With OFR2, we obtain for TaMoRu3Ag3 in P-6m2 a heat of formation of 0.29 eV per atom.
Calculations on MgSc$_{4}$Zr in P4/mmm with rMS-RPBEl yield a heat of formation of 0.01 eV per atom.
Calculations on ZnPb$_{4}$Se$_{2}$Te$_{3}$ in I-4m2 (in the unit cell of ZnHg$_{4}$Se$_{2}$Te$_{3}$) with r2SCAN (remark: without LO-TO splitting) yield a highest-frequency Γ mode without LO–TO splitting of 240 cm⁻¹.
With AM05, we obtain for Nb2SiP in P4mm a near-Fermi-level density of states (DOS, window half-width ≈ 0.2 eV) of 0.517 states/eV per atom and a ⟨v$_{F}$⟩ of 4.165 10⁵ m/s.
Calculations on YScAl$_{2}$N$_{4}$ in C2/m (biaxial ε$_{∥}$ = +1.5%, (001) plane) with PBEsol yield a volume of 10.7 Å3/atom.
With MACE-MPA-0 (machine-learned potential), we obtain for MgZnTe2 in P-4m2 a volume of 32.1 Å3/atom.
Experimentally, AlSb (F-43m) has a highest zone-centre phonon of 319 cm⁻¹ (infrared reststrahlen reflectivity). Calculations on AlSb in F-43m with PBEsol (remark: without LO-TO splitting) yield a highest-frequency Γ mode without LO–TO splitting of 311 cm⁻¹.
Calculations on InSiTe$_{3}$ in P-31m with HSE03 yield a calculated minimum vertical band gap of 1.160 eV.
Calculations on CdSn$_{3}$Se$_{4}$ in P4/mmm with BEEF-vdW yield a near-Fermi-level density of states (DOS, window half-width ≈ 0.2 eV) of 0.087 states/eV per atom.
With WC, we obtain for Ta$_{2}$V$_{3}$Ge in R-3m a volume of 14.7 Å3/atom.
With LDA+U+SOC, we obtain for YAg2Zn2 in I4/mmm a calculated band gap E$_{g}$ of 0.00 eV.
With HSE06, we obtain for LuSbO$_{4}$ in P2/c (remark: without LO-TO splitting) a highest-frequency Γ mode without LO–TO splitting of 767 cm⁻¹.
Calculations on BaY$_{3}$ in P4/mmm with BEEF-vdW yield a volume of 37.3 Å3/atom.
With r2SCAN+SOC, we obtain for SrPd$_{2}$SiP in I4mm a near-Fermi-level density of states (DOS, window half-width ≈ 0.2 eV) of 0.418 states/eV per atom.
Calculations on A15 Nb3Ge in Pm-3n (+1.5% uniaxial strain along [110], other dimensions held) with HSE06 yield a near-Fermi-level density of states (DOS, window half-width ≈ 0.2 eV) of 0.873 states/eV per atom, a strain energy of -1.128 meV atom⁻¹ and a uniaxial stress σ (positive in tension) of 3.834 GPa.
With PET-OMat-S (machine-learned potential), we obtain for SrSnAs in Cmcm a lowest optical phonon frequency at Γ (imaginary shown as negative) of 25.53 cm⁻¹.
When Cd0.75Hg0.25Te (alloy, F-43m) is measured, the optical gap is 1.15 eV (film, electrodeposited as x = 0.72, annealed at 300 C with Hg loss, optical absorption). With PBEsol, we obtain for HgCd3Te4 in Amm2 (on the lattice of HgZn3Te4) a calculated minimum vertical band gap of 0.479 eV.
Calculations on RhAgCu$_{2}$ in Pmm2 with r2SCAN yield a near-Fermi-level density of states (DOS, window half-width ≈ 0.2 eV) of 0.756 states/eV per atom, a ⟨v$_{F}$⟩ of 3.520 10⁵ m/s, a direction-averaged Drude plasma frequency of 5.292 eV and a ρ × λ (directional average) of 8.575 10⁻¹⁶ Ω m².
With r2SCAN, we obtain for Hg$_{4}$STe$_{3}$ in Cm a density of 7.668 g/cm3, a unit-cell edge length b of 4.542 Å, a lattice constant c of 7.838 Å, an interaxial angle β in the conventional cell of 100.4 degrees and an average distance from the Hg site to its 4 nearest neighbors of 2.782 Å.
Calculations on GaB2P2Sb in P3m1 with sX-LDA yield a calculated minimum vertical band gap of 0.771 eV.
Calculations on Sr$_{2}$Lu$_{2}$Cu$_{2}$Se$_{3}$S$_{3}$ in Cm with HSE06 yield a calculated minimum vertical band gap of 2.269 eV.
Calculations on Ag$_{2}$TeCl$_{6}$ in R-3 with TM yield a calculated band gap E$_{g}$ of 2.49 eV.
Calculations on ZrTaNb2 in Fm-3m with revTPSS yield a calculated band gap E$_{g}$ of 0.00 eV.
In experiments on unstrained TaNO (P21/c), the volume is 10.66 Å³/atom (diffraction). Calculations on δ-TaNO (biaxial ε$_{∥}$ = -1.5%, (001) plane) with BEEF-vdW yield a volume of 13.3 Å3/atom.